Simulation summary

Calculations on a neutral silicon-on-germanium antisite (Si(Ge)) (site 1 of 2) in monoclinic Ge2Si9C (Cm, monoclinic) (supercell of 48 atoms) with HLE16 yield a calculated largest Eg near the Fermi energy of 1.005 eV and a calculated occupied-unoccupied gap of 1.005 eV. With PBEsol, we obtain for a neutral calcium monovacancy (V(Ca)) in cubic Ca6GeO8 (Fm-3m, cubic) (supercell of 30 atoms) a net spin magnetic moment per cell of 1.999 μ_B and a max. atomic spin moment ms of 0.298 μ_B. Calculations on a neutral antimony-on-titanium antisite (Sb(Ti)) (14-fold site) in hexagonal Ti6CoSb2 (P-62m, hexagonal) (27 atoms per supercell, pure elements as reference) with r2SCAN yield a defect formation energy of 0.7 eV. With RS-DDH, we obtain for tetragonal Li2ZnHfS4 (P-42m, tetragonal) a calculated E_gap of 3.7 eV. Calculations on tetragonal HfZrN2O (I4mm, tetragonal) with HSE06 yield a theoretical density of 6.005 g/cm3, an avg. NN distance rNN of 2.019 Å, an average distance between Zr and its 5 nearest neighbours of 2.111 Å and an average distance between Hf and its 5 nearest neighbours of 2.094 Å. As measured, Fe3Si (Fm-3m) has an ordered moment of 1.35 μB (DO3 ordered, for Fe, polarized neutron diffraction). Calculations on Fe3Si (Fm-3m) with HSE06 yield a near-Fermi-level density of states (DOS, window half-width ≈ 0.4 eV) of 0.560 states/eV per atom, a spin polarisation in the vicinity of the Fermi level of -59.04 % and a max. atomic spin moment ms of 2.838 μ_B. With PBEsol, we obtain for In substituting for Pb (site 3 of 3) in Pb3TiSn2O9 (P3m1) (1 in 6) a ΔE_sub of 1.1 eV. With HSEsol, we obtain for the (010) surface of UReB4 (Cmmm) (13.9 Å film) an E_vac − EF of 3.2 eV. With PBEsol, we obtain for F substituting for O in a sheet of Pb2CdO2I2 (1 in 10) a calculated largest Eg near the Fermi energy of 2.477 eV and a calculated occupied-unoccupied gap of 0.000 eV. Calculations on the (1 0 1) face of tetragonal Ta3WMn2 (P4/mmm, tetragonal) (thickness t = 11.7 Å) with r2SCAN yield an avg. NN distance rNN of 2.649 Å, a slab thickness between the outermost nuclei of 11.22 Å and a shortest interatomic distance of 2.574 Å. With HSE06+D3(BJ), we obtain for a two-dimensional (2D) nanosheet of rhombohedral NiSe (R-3m, rhombohedral) (1L) an E_vac − EF of 5.0 eV. With PET-MAD-S 1.6 (machine-learned potential), we obtain for orthorhombic BaZn2 (Imma, orthorhombic) a volume per atom of 26 Å3/atom. Calculations on a neutral tellurium monovacancy (V(Te)) (next to 3 Pb) in a sheet of PbZnTe2 (36 atoms per supercell, pure elements as reference) with r2SCAN yield a defect formation energy of 1.9 eV. With HSEsol, we obtain for the (0 0 1) face of cotunnite-type MnF2 (thickness t = 10.3 Å) (remark: not the ground state; doubtful: the cells may differ in a second way, such as a distortion that only some of them made, so their differences needn't come from the stated change) an E_vac − E_VBM of 7.4 eV. With PBEsol, we obtain for SrNiCuSi (P-6m2) a volume per atom of 19 Å3/atom. Calculations on Hf4TiVN4 (Cm) with LDA (remark: doubtful: it includes the strain energy of another functional's geometry) yield an enthalpy of formation of -1.8 eV atom⁻¹.